With r²SCAN, we obtain for orthorhombic RhNiCo₄ (Amm2) a cell volume per atom of 11.3 Å3/atom.

Calculations on rhombohedral AuPt (R3m) with r²SCAN yield a cell volume per atom of 16.4 Å3/atom.

Calculations on tetragonal Sn₂CsBr₄Cl (I4/mcm) with r2SCAN+rVV10 yield a cell volume per atom of 32.6 Å3/atom.

Calculations on orthorhombic ThY₂CaTe₆ (Pmc2₁) with r2SCAN+rVV10 yield a cell volume per atom of 31.3 Å3/atom.

With optB86b-vdW, we obtain for triclinic SbCl₅·H₂O (P1) a cell volume per atom of 22.6 Å3/atom.

Calculations on Ni2TlP2 (I4/mmm) with r2SCAN+rVV10 yield a cell volume per atom of 17.8 Å3/atom.

With r²SCAN, we obtain for cubic Ag₂Na (Fd3̄m) a cell volume per atom of 20.7 Å3/atom. As measured, it has a volume of 20.72 Å³/atom (diffraction).

Calculations on β-FeNaO₂ with r²SCAN yield a cell volume per atom of 13.4 Å3/atom. In experiments on FeNaO2 (Pna21), the volume is 13.60 Å³/atom (diffraction).

Calculations on monoclinic FeBrCl₂ (C2/c) with r2SCAN+U+rVV10 yield a cell volume per atom of 22.6 Å3/atom.

Calculations on Rb2CrCl4 (Cmce) with r2SCAN+U yield a cell volume per atom of 29.6 Å3/atom. Experiment gives Rb2CrCl4 (I4/mmm) a volume of 29.78 Å³/atom (diffraction).

With r2SCAN+rVV10, we obtain for rhombohedral LaKTe₂ (R3̄m) a cell volume per atom of 38.4 Å3/atom. As measured, it has a volume of 38.36 Å³/atom (diffraction).

Calculations on orthorhombic Rh₄B₃ (Pnma) with r²SCAN yield a cell volume per atom of 10.5 Å3/atom.

With r²SCAN, we obtain for antifluorite K₂O a cell volume per atom of 21.5 Å3/atom. Measurements on it find a volume of 22.22 Å³/atom (diffraction).

With rev-vdW-DF2, we obtain for orthorhombic SiBr₂F₂ (Fdd2) a cell volume per atom of 26.4 Å3/atom.

Calculations on triclinic Cr₂Al₃Na₅O₁₀ (P1̄) with r2SCAN+U yield a cell volume per atom of 9.7 Å3/atom.

Calculations on Au2Be (I4/mmm) with r²SCAN yield a cell volume per atom of 14.4 Å3/atom.

With r2SCAN+U, we obtain for rhombohedral V₂Ag₃F₁₄ (R3̄m) a cell volume per atom of 13.8 Å3/atom.

Calculations on tetragonal HgMgLi₂Sb₂ (P4̄m2) with r2SCAN+rVV10 yield a cell volume per atom of 24.3 Å3/atom.

Calculations on monoclinic CaSrRbCl₅ (P2₁/c) with r2SCAN+rVV10 yield a cell volume per atom of 26.3 Å3/atom.

With r²SCAN, we obtain for KHg2InO4 (P-1) a cell volume per atom of 17.3 Å3/atom.

With r2SCAN+U, we obtain for tetragonal PdCoRa₂O₄ (I4/mmm) a cell volume per atom of 16.6 Å3/atom.

Calculations on orthorhombic Au₂AgCsTe₂ (Cccm) with r2SCAN+rVV10 yield a cell volume per atom of 31.3 Å3/atom.

Calculations on trigonal VOF₂ (P3₁21) with PBE yield a cell volume per atom of 13.5 Å3/atom.

With r²SCAN, we obtain for tetragonal Pd₅Mg₄Gd (P4/m) a cell volume per atom of 17.1 Å3/atom.

With r2SCAN+rVV10, we obtain for orthorhombic YbRbBr₃ (Pnma) a cell volume per atom of 34.0 Å3/atom.

Calculations on tetragonal CdCu₂Ca₅ (I4/mcm) with r²SCAN yield a cell volume per atom of 28.7 Å3/atom.

With r²SCAN, we obtain for cubic AuRhCa₂ (Fm3̄m) a cell volume per atom of 21.4 Å3/atom.

With r2SCAN+U, we obtain for monoclinic Pd₂FeNaO₆ (P2₁/m) a cell volume per atom of 13.0 Å3/atom.

With r²SCAN, we obtain for cubic SnTh₃ (Pm3̄m) a cell volume per atom of 30.2 Å3/atom.

With r2SCAN+rVV10, we obtain for orthorhombic La₂NaKO₄ (Pmma) a cell volume per atom of 17.5 Å3/atom.

With r²SCAN, we obtain for orthorhombic TlLaCa (Pnma) (no spin) a cell volume per atom of 33.2 Å3/atom.

With r2SCAN+rVV10, we obtain for tetragonal Ni₃TiP (P4/nmm) a cell volume per atom of 11.6 Å3/atom.